{"formula": "Mo₃NbS₄Se₄", "sg": "P3m1", "xc": "PBE+D3(BJ)", "lattice parameter a [Å]": 3.250, "cell length c [Å]": 24.55, "ρ [g/cm^3]": 6.098, "average nearest-neighbour interatomic distance [Å]": 2.468}
{"formula": "PdSeO3", "case": "sheet", "xc": "PBEsol", "lattice parameter a [Å]": 3.906, "unit cell dimension b [Å]": 6.448, "average nearest-neighbour interatomic distance [Å]": 1.788, "distance between the outermost atomic planes [Å]": 3.952, "shortest Pd–neighbor distance in the first coordination shell [Å]": 2.008, "maximum first-shell bond length around palladium [Å]": 2.015}
{"formula": "wurtzite ZnO", "sg": "P6₃mc", "case": "-1% uniaxial strain along [11-20]", "experiment": "unstrained ZnO (wurtzite, P63mc): density 5.675 g/cm³ (298 K, X-ray); unstrained ZnO (zincite, P63mc): a = 3.25, c = 5.19 Å", "xc": "PBE", "lattice parameter a [Å]": 3.290, "cell length c [Å]": 5.320, "ρ [g/cm^3]": 5.461, "average nearest-neighbour interatomic distance [Å]": 2.001, "shortest Zn–neighbor distance in the first coordination shell [Å]": 2.001, "maximum first-shell bond length around zinc [Å]": 2.009}
{"formula": "Sn₂LaKO₆", "sg": "I4̄2m", "case": "-2.25% biaxial strain in the (001) plane", "xc": "PBEsol", "lattice parameter a [Å]": 5.530, "cell length c [Å]": 8.422, "ρ [g/cm^3]": 6.594, "average nearest-neighbour interatomic distance [Å]": 2.149, "shortest K–neighbor distance in the first coordination shell [Å]": 2.704, "maximum first-shell bond length around potassium [Å]": 3.475}
{"formula": "W₂ScNaO₈", "sg": "I4̄", "experiment": "W2ScNaO8 (P2/c): density 6.34 g/cm³ (single crystal)", "xc": "r2SCAN", "lattice parameter a [Å]": 5.066, "cell length c [Å]": 10.92, "ρ [g/cm^3]": 6.680, "average nearest-neighbour interatomic distance [Å]": 1.889}
{"formula": "TaS₂", "case": "2D sheet", "xc": "PBEsol", "lattice parameter a [Å]": 3.297, "average nearest-neighbour interatomic distance [Å]": 2.460, "distance between the outermost atomic planes [Å]": 3.117, "shortest S–neighbor distance in the first coordination shell [Å]": 2.460, "maximum first-shell bond length around sulfur [Å]": 2.460}
{"formula": "K₂TeBrF₆", "sg": "Fm3̄m", "case": "at 3 GPa", "xc": "r2SCAN", "lattice parameter a [Å]": 9.406, "ρ [g/cm^3]": 3.191, "average nearest-neighbour interatomic distance [Å]": 2.336, "shortest K–neighbor distance in the first coordination shell [Å]": 3.344, "maximum first-shell bond length around potassium [Å]": 3.344, "volumetric change [%]": -11.89}
{"formula": "In₂Ag₈AuSb", "sg": "Amm2", "case": "-0.8% biaxial strain in the (001) plane", "xc": "PBE", "lattice parameter a [Å]": 4.152, "unit cell dimension b [Å]": 6.106, "cell length c [Å]": 18.36, "ρ [g/cm^3]": 10.07, "average nearest-neighbour interatomic distance [Å]": 2.943, "shortest Sb–neighbor distance in the first coordination shell [Å]": 2.982}
{"formula": "Fe3Co3Zn2C2", "sg": "P4mm", "xc": "PBEsol", "lattice parameter a [Å]": 3.706, "cell length c [Å]": 7.418, "ρ [g/cm^3]": 8.133, "average nearest-neighbour interatomic distance [Å]": 2.000, "shortest C–neighbor distance in the first coordination shell [Å]": 1.844, "maximum first-shell bond length around carbon [Å]": 1.865}
{"formula": "LuLaO₃", "sg": "I4/mcm", "xc": "PBEsol", "lattice parameter a [Å]": 5.811, "cell length c [Å]": 8.350, "ρ [g/cm^3]": 8.525, "average nearest-neighbour interatomic distance [Å]": 2.201}
{"formula": "orthorhombic MgSiN₂", "case": "+1% biaxial strain in the (010) plane", "experiment": "MgSiN2 (Pna21): a = 5.271, b = 6.469, c = 4.984 Å (10 K, time-of-flight neutron powder diffraction, on the paper's own axes); unstrained MgSiN2 (Pna21): density 3140 kg/m³ (ceramic, 300 K)", "xc": "PBE", "lattice parameter a [Å]": 5.362, "unit cell dimension b [Å]": 6.443, "cell length c [Å]": 5.077, "ρ [g/cm^3]": 3.045, "average nearest-neighbour interatomic distance [Å]": 1.841, "shortest N–neighbor distance in the first coordination shell [Å]": 1.749}
{"formula": "InVTe3", "sg": "P3m1", "case": "+2% biaxial strain in the (0001) plane", "xc": "PBE+D3(BJ)", "lattice parameter a [Å]": 4.192, "cell length c [Å]": 9.905, "ρ [g/cm^3]": 6.042, "average nearest-neighbour interatomic distance [Å]": 2.779, "shortest Te–neighbor distance in the first coordination shell [Å]": 2.767, "maximum first-shell bond length around tellurium [Å]": 2.811}
{"formula": "Pb₇S₆Se", "sg": "C2/m", "case": "+2% uniaxial strain along [001]", "xc": "r2SCAN", "lattice parameter a [Å]": 18.45, "unit cell dimension b [Å]": 4.217, "cell length c [Å]": 10.60, "ρ [g/cm^3]": 7.502, "average nearest-neighbour interatomic distance [Å]": 2.992, "shortest Pb–neighbor distance in the first coordination shell [Å]": 2.985}
{"formula": "MgCu2TiO4", "sg": "C2/m", "case": "+1% biaxial strain in the (100) plane", "xc": "PBE", "lattice parameter a [Å]": 11.57, "unit cell dimension b [Å]": 3.091, "cell length c [Å]": 5.385, "ρ [g/cm^3]": 4.601, "average nearest-neighbour interatomic distance [Å]": 1.890, "shortest O–neighbor distance in the first coordination shell [Å]": 1.842}
{"formula": "Ta2NbCrN4", "sg": "P3m1", "case": "-2.25% biaxial strain in the (11-20) plane", "xc": "PBE", "lattice parameter a [Å]": 3.120, "cell length c [Å]": 11.34, "ρ [g/cm^3]": 9.542, "average nearest-neighbour interatomic distance [Å]": 1.939, "shortest Cr–neighbor distance in the first coordination shell [Å]": 1.853, "maximum first-shell bond length around chromium [Å]": 1.934}
{"formula": "GaAg₂", "sg": "P6̄2m", "xc": "PBE", "lattice parameter a [Å]": 7.824, "cell length c [Å]": 2.946, "ρ [g/cm^3]": 9.105, "average nearest-neighbour interatomic distance [Å]": 2.767}
{"formula": "Mn₂K₂Cs₄O₇", "sg": "P2₁/c", "xc": "PBE+U", "lattice parameter a [Å]": 7.238, "unit cell dimension b [Å]": 9.489, "cell length c [Å]": 12.24, "interaxial angle β in the conventional cell [deg]": 126.1}
{"formula": "ordered SnGe₀.₅Si₁.₅N₄", "sg": "Pm", "case": "-3% biaxial strain in the (010) plane", "xc": "PBE", "lattice parameter a [Å]": 7.831, "unit cell dimension b [Å]": 3.152, "cell length c [Å]": 7.835, "ρ [g/cm^3]": 4.925, "average nearest-neighbour interatomic distance [Å]": 1.784, "shortest N–neighbor distance in the first coordination shell [Å]": 1.702}
{"formula": "GeGa₂Te₄", "sg": "R3m", "case": "+1.6% biaxial strain in the (0001) plane", "xc": "rev-vdW-DF2", "lattice parameter a [Å]": 4.139, "cell length c [Å]": 38.88, "ρ [g/cm^3]": 6.239, "average nearest-neighbour interatomic distance [Å]": 2.822, "shortest Ga–neighbor distance in the first coordination shell [Å]": 2.763, "maximum first-shell bond length around gallium [Å]": 3.065}
{"formula": "PbSnAg₅O₆", "sg": "P312", "xc": "r2SCAN", "lattice parameter a [Å]": 5.853, "cell length c [Å]": 6.437, "ρ [g/cm^3]": 8.359, "average nearest-neighbour interatomic distance [Å]": 2.156, "shortest Sn–neighbor distance in the first coordination shell [Å]": 2.101, "maximum first-shell bond length around tin [Å]": 2.101}
{"formula": "rock-salt BiGd", "case": "+0.8% biaxial strain in the (111) plane", "experiment": "unstrained BiGd (rock salt, Fm-3m): a = 6.32 Å", "xc": "PBEsol", "lattice parameter a [Å]": 6.310, "ρ [g/cm^3]": 9.683, "average nearest-neighbour interatomic distance [Å]": 3.155, "shortest Bi–neighbor distance in the first coordination shell [Å]": 3.155, "maximum first-shell bond length around bismuth [Å]": 3.155, "ε⊥ (normal to the (111) plane) [%]": -0.822}
{"formula": "PdSn", "sg": "Pnma", "case": "+2% biaxial strain in the (100) plane", "experiment": "PdSn (oP8, Pnma): a = 6.13 Å (on the paper's own axes)", "xc": "r2SCAN", "lattice parameter a [Å]": 6.000, "unit cell dimension b [Å]": 3.996, "cell length c [Å]": 6.605, "ρ [g/cm^3]": 9.442, "average nearest-neighbour interatomic distance [Å]": 2.671, "shortest Pd–neighbor distance in the first coordination shell [Å]": 2.671}
{"formula": "tetragonal BaO2", "sg": "I4/mmm", "case": "+3% uniaxial strain along [110]", "experiment": "unstrained BaO2 (I4/mmm): a = 3.811, c = 6.822 Å (diffraction); unstrained BaO2 (tetragonal, I4/mmm): density 5.43 g/cm³", "xc": "PBEsol", "lattice parameter a [Å]": 3.849, "cell length c [Å]": 6.786, "ρ [g/cm^3]": 5.598, "average nearest-neighbour interatomic distance [Å]": 1.872, "shortest Ba–neighbor distance in the first coordination shell [Å]": 2.652, "maximum first-shell bond length around barium [Å]": 2.868}
{"formula": "NiPbBO₄", "sg": "Ccc2", "xc": "PBE+U", "lattice parameter a [Å]": 8.467, "unit cell dimension b [Å]": 16.02, "cell length c [Å]": 6.160}